Computed values

1. Cu5Mo [R32, #155]: v2-sregTM total magnetic moment per atom 0.20 μB per atom
2. ZrCr5MoP4 [Amm2]: v2-sregTM total magnetic moment per atom 0.28 μB per atom
3. VTiNb2O8 [Imm2, #44]: DFT-PBEsol total magnetic moment per atom 0.24 μB per atom
4. Ni2Pt3PdFe3 [Cm, #8]: OFR2 total magnetic moment per atom 1.33 μB per atom
5. Ni3Rh2 [Immm, #71], (001)-oriented surface, 19.2 Å thick film: DFT (r2SCAN) total magnetic moment per atom 0.94 μB per atom
6. ThCr2Si2-type Co2RbSe2 [I4/mmm, #139], (101)-oriented surface, 11.0 Å thick film: DFT-PBEsol total magnetic moment per atom 0.17 μB per atom
7. silver chromium thiophosphate [P2/c, #13], 2D form, thickness 1 layer: hybrid DFT (HSE06) (remark: not the ground state) total magnetic moment per atom 0.30 μB per atom
8. Ti2Pd2Sn [R-3m]: MS0 total magnetic moment per atom 0.42 μB per atom
9. BaMn3As3 [P63/m], (0001) surface, 10.2 Å film: DFT-PBEsol total magnetic moment per atom 0.13 μB per atom
10. half-Heusler RhMnSb, (110)-oriented surface, 10.6 Å thick film: WC total magnetic moment per atom 1.25 μB per atom
11. Co2Ir2Ru [P-3m1, #164], (10-10)-oriented surface, 6.9 Å thick film: DFT (r2SCAN) (remark: doubtful) total magnetic moment per atom 0.76 μB per atom
12. Heusler TiCo2Sn [Fm-3m]: DFT-PBEsol total magnetic moment per atom 0.50 μB per atom [observed: saturation moment per atom = 0.49 μB]